| Compound | Space group | Case | Theory | Remark | Average volume per atom [Å3/atom] | measured |
|---|---|---|---|---|---|---|
| B20 PtAl | P213 | +1.2% uniaxial strain along [111] | HSE06 | - | 14.5 | - |
| trigonal ScGa2AlN4 | P3m1, No. 156 | (0001) biaxial strain, ε = -4.5% | LDA | - | 10.9 | - |
| trigonal GaAl3N2P2 | P3m1, No. 156 | (0001) biaxial strain, ε = +1.5% | MACE-MPA-0 (machine-learned potential) | - | 15.9 | - |
| tetragonal WCuAl4 | P4/mmm, No. 123 | - | r2SCAN | - | 17.0 | - |
| monoclinic PdAlF6 | C2/m, No. 12 | - | vdW-DF3-opt2 | - | 12.2 | - |
| hexagonal Hf2ScN | P63/mmc, No. 194 | - | PET-OMat-S (machine-learned potential) | - | 17.8 | - |
| monoclinic Zr3Ir6Fe2Co | C2/m, No. 12 | - | r2SCAN | doubtful: it relaxed to a cell whose proportions differ from the given one's by over 8% | 15.4 | - |
| tetragonal PdNi2Ga | P4/mmm, No. 123 | (110) biaxial strain, ε = +1.6% | PET-OMat-S (machine-learned potential) | - | 12.9 | - |
| monoclinic Na2Sc2SeTe3 | C2, No. 5 | - | LDA | - | 30.7 | - |
| CsGeH3 | R3m | - | PBEsol | - | 18.3 | - |
| ReB2-type RuB2 | P63/mmc | - | PBEsol | - | 8.8 | RuB2 (Pmmn): volume 8.97 Å³/atom (diffraction) |
| tetragonal MgCdSi2Sb4 | I-4, No. 82 | - | r2SCAN | - | 30.1 | - |
| cubic Ca3GeO5 | P-43m, No. 215 | - | SevenNet-l3i5 (machine-learned potential) | - | 14.7 | - |
| rhombohedral InAl4P4Sb | R3m, No. 160 | +1.5% uniaxial deformation along [11-20] | PBEsol | - | 23.1 | - |
| tetragonal HfTi3N4 | I4/mmm, No. 139 | - | BEEF-vdW | - | 10.2 | - |
| orthorhombic Hg3ZnSeTe3 | Pmm2, No. 25 | - | PBEsol | - | 31.3 | - |